Computed values

## rhombohedral GaAlSbAs in R3m, rhombohedral, point defect Si(Sb), 1/7 substitution
DFT (PBEsol) results
substitutional energy: 0.59 eV

## cubic Si₂GeN₄ in Fd3̄m, cubic
DFT (PBEsol) results
volume per atom: 8.8 Å3/atom

## HfZr3Se4S4 in C2
hybrid DFT (HSE06) results
remark: doubtful: it includes the strain energy of another functional's geometry
energy of mixing ΔE_mix (reference states: HfZr₃S₈ and HfZr₃Se₈, both in space group C222): 18.98 meV atom⁻¹

## monoclinic Mo₄S₃Se₂Te₃ in Cm, monoclinic, point defect V(Mo)× (next to 2 S, 2 Se and 2 Te), 24-atom supercell, referenced to the pure elements
DFT-LDA results
E_form: 4.60 eV

## rutile hafnium oxide, (001) slab, 6.4 Å thick film
DFT (PBE) results
calculated band gap: 4.25 eV
measured: bulk HfO2 (phase not stated): band gap = 5.68 eV

## cubic copper in Fm3̄m, cubic, (110) slab, 7.5 Å thick film
DFT (PBEsol) results
remark: doubtful
density of states within about 0.2 eV of the Fermi energy: 0.344 states/eV per atom

## zircon-type LuPO4 in I41/amd, (110) surface, 9.6 Å film
HSE06@PBE results
conduction band minimum below the vacuum level: 2.37 eV

## monoclinic CuAl₄ in C2/m, monoclinic, (001) slab, 5.9 Å thick film
EAM (force field) results
surface energy per unit area: 0.98 J m-2

## tin, (100) slab, approx. thickness 12 Å, Sb instead of the outermost Sn
DFT (PBE) results
remark: doubtful: the k-mesh, or the interpolation on it, may be too coarse
density of states within about 0.2 eV of the Fermi energy: 0.503 states/eV per atom

## monoclinic SnGeSb₄Te₈ in Cm, monoclinic, 2D slab, 1-layer
PET-OMat-S+D3(BJ) (machine-learned potential) results
formation energy: -0.08 eV atom⁻¹

## rhombohedral CrFeO₃ in R32, rhombohedral
DFT (PBE) results
highest spin magnetic moment among all atomic sites: 3.843 μB

## NiCuSe2S2 in P2/m, (110) surface, 11.6 Å film
DFT (PBEsol) results
density of states within about 0.2 eV of the Fermi energy: 0.591 states/eV per atom

## hexagonal HfTiN₂ in P6̄m2, hexagonal, point defect Bᵢ×, 36-atom supercell, referenced to the pure elements
DFT (PBE) results
E_form: 4.19 eV

## L-antimony(III) oxyfluoride, point defect Hᵢ×, 24-atom supercell, referenced to the pure elements
PBE+D3(BJ) results
E_form: 1.35 eV

## nickel diphosphide, (001) slab, approx. thickness 14 Å, S instead of the outermost P
DFT (r2SCAN) results
density of states within about 0.2 eV of the Fermi energy: 0.348 states/eV per atom

## Ni3Sn in P63/mmc
DFT (PBE) results
formation energy: -0.11 eV atom⁻¹
measured: formation enthalpy = -93.8 kJ/mol

## rhombohedral manganese(II) oxide in R3̄m, rhombohedral
DFT (PBEsol) results
highest spin magnetic moment among all atomic sites: 3.976 μB
measured: ordered moment = 4.7 μB (NaCl type, rhombohedrally distorted, for Mn)

## Sc2InN3 in P-3m1, (10-10) surface, 11.2 Å film
DFT (PBE) results
valence band maximum below the vacuum level: 3.72 eV

## trigonal Sn₃SSe₂ in P3̄m1, trigonal, point defect V(Sn)× (next to 6 Se), 24 atoms/cell
DFT (PBEsol) results
mean outward relaxation of the nearest neighbours around the defect: 0.019 Å
largest displacement magnitude among host-lattice atoms: 0.099 Å

## monoclinic Be₃Cu in C2/m, monoclinic
DFT-LDA results
unit cell dimension a: 7.855 Å
b: 2.663 Å
cell parameter along the c axis: 7.111 Å
crystal density: 4.471 g/cc
mean nearest-neighbour distance: 2.192 Å
angle between the a and c axes of the conventional cell: 115.2 degrees

## orthorhombic MoSSe in Pnma, orthorhombic, point defect V(Mo)×, 24-atom supercell, referenced to the pure elements
DFT-LDA results
remark: doubtful: it includes the strain energy of another functional's geometry
E_form: 5.67 eV

## tetragonal HfZrN₂ in I4₁/amd, tetragonal, point defect V(Zr)×, 32 atoms/cell
DFT (PBE) results
density of states within about 0.4 eV of the Fermi energy: 0.254 states/eV per atom

## MgCd2Zn3O6 in C2
DFT (PBE) results
directionally averaged hole effective mass (harmonic mean): 0.412 m_e
GH: 31.72 GPa
E_VRH: 86.96 GPa
highest zone-center phonon frequency of the computed cell: 502.5 cm⁻¹
energy of mixing ΔE_mix (reference states: CdZnO₂ and MgZnO₂, both in space group P4̄m2): 5.423 meV atom⁻¹
isotropic Poisson ratio (VRH): 0.371

## tetragonal LaScTe in P4/nmm, tetragonal, (100) slab, 6.7 Å thick film
DFT (PBE) results
calculated band gap: 0.00 eV

## monoclinic SnGeSi₄N₈ in Pm, monoclinic
DFT (PBE) results
unit cell dimension a: 7.801 Å
b: 3.036 Å
cell parameter along the c axis: 7.950 Å

## orthorhombic HfZr₂AlC₄ in Pmmm, orthorhombic, point defect Al(Hf)×, 32 atoms/cell
DFT (r2SCAN) results
mean outward relaxation of the nearest neighbours around the defect: -0.011 Å
largest displacement magnitude among host-lattice atoms: 0.025 Å

## Ge2SSe in P21/m, sheet, 3 layers
WC results
calculated minimum direct band gap: 1.111 eV
measured: bulk Ge2SSe (alloy, Pnma): smallest direct gap = 1.38 eV (polarised absorption and photoreflectance)

## orthorhombic silver selenide in Cmcm, orthorhombic, (100) slab, 6.8 Å thick film
DFT-LDA results
conduction band minimum below the vacuum level: 4.41 eV

## monoclinic HfNb₂CN₂ in C2/m, monoclinic
WC results
density of states within about 0.4 eV of the Fermi energy: 0.372 states/eV per atom

## rhombohedral GaAl₂B₂N₅ in R3m, rhombohedral, point defect Si(B) (site 2 of 2), x_Si = 25%
DFT (PBEsol) results
average distance from the dopant atom to the nearest neighboring atom: 1.758 Å
volume change per atom: 11.51 %

## β-yttrium disilicate in C2/m, monoclinic, (110) slab, 10.7 Å thick film
DFT (PBEsol) results
mean nearest-neighbour distance: 1.744 Å
film thickness (nucleus to nucleus): 9.642 Å
separation of the closest pair of atoms: 1.628 Å

## Ti2Ni2GeSi in Pmn21, (100) surface, 5.6 Å film
DFT (PBE) results
mean nearest-neighbour distance: 2.399 Å
film thickness (nucleus to nucleus): 4.298 Å
separation of the closest pair of atoms: 2.265 Å